Calculated properties

formula; symmetry; system; theory; result; expt.
rock-salt ScN; Fm-3m, cubic; at 6 GPa; GGA-PBE; density of states N(E) averaged over approximately E_F ± 0.2 eV 0.024 states/eV per atom; -
rock-salt ScSb; Fm-3m; -; MACE-MPA-0 (machine-learned potential); "Hill shear modulus 40.40 GPa; aggregate Young's modulus Y (VRH) 100.7 GPa; elastic stiffness c11 151.0 GPa; elastic stiffness c12 23.43 GPa; elastic stiffness c44 29.51 GPa; ν_H 0.246"; -
CuAu-type In0.5Ga0.5P; -; +1% biaxial strain in the (001) plane; rSCAN; atomic volume 23 Å³/atom; -
MgZnO2; P-4m2; +1% biaxial strain in the (100) plane; GGA-PBEsol; theoretical band gap E_g 1.8 eV; Mg0.5Zn0.5O (alloy): band gap 4.5 eV (film)
ordered Mg0.75Zn0.25O; Pm-3m, cubic; -; DFT-LDA; alloy formation enthalpy from the Fm-3m parent compounds MgO and ZnO -6.885 meV/atom; -
YAuGa; P63/mmc, hexagonal; -; GGA-PBE; density of states N(E) averaged over approximately E_F ± 0.2 eV 0.480 states/eV per atom; -
TaZrC2; P-6m2, hexagonal; -; GGA-PBEsol; "density of states N(E) averaged over approximately E_F ± 0.2 eV 0.704 states/eV per atom; average v_F 3.167 10⁵ m/s; intraband plasma frequency ω_p (isotropic average) 4.289 eV; free-carrier plasma energy in the ab plane 4.316 eV; unscreened plasma frequency along c 4.236 eV; ρ × λ (directional average) 9.391 10⁻¹⁶ Ω m²"; -
CdCl2-type CdBr2; R-3m, rhombohedral; at 4 GPa; HSE06@PBE; theoretical minimum vertical band gap 4.051 eV; CdBr2 (R-3m) at ambient pressure: optical gap 4.96 eV (lowest exciton absorption band)
fluorite-type LuH2; Fm-3m, cubic; +2.25% biaxial strain in the (001) plane, other dimensions held; LDA (VWN)+SOC; "density of states N(E) averaged over approximately E_F ± 0.2 eV 0.205 states/eV per atom; average v_F 6.871 10⁵ m/s"; -
ScNiBi; F-43m, cubic; on the lattice of YNiBi; DFT-LDA; total magnetic moment per atom 0.0 μB per atom; -
NaAsCO; R3m; -; DFT-LDA; CBM effective mass 0.59 m_0; -
ZnGeN2; R-3m, rhombohedral; -; GGA-PBEsol; "hole effective mass (harmonic mean over directions) 0.621 m_0; Hill shear modulus 101.7 GPa; aggregate Young's modulus Y (VRH) 263.7 GPa; elastic stiffness c11 446.2 GPa; elastic stiffness c12 127.7 GPa"; -